How well do first-principles methods describe NaSmP4O12 (P21/c)?

### Volume
| source | value | notes |
|---|---|---|
| r2SCAN | 12.89 Å³/atom | calculated |
| measured | 12.88 Å³/atom | 293 K, diffraction |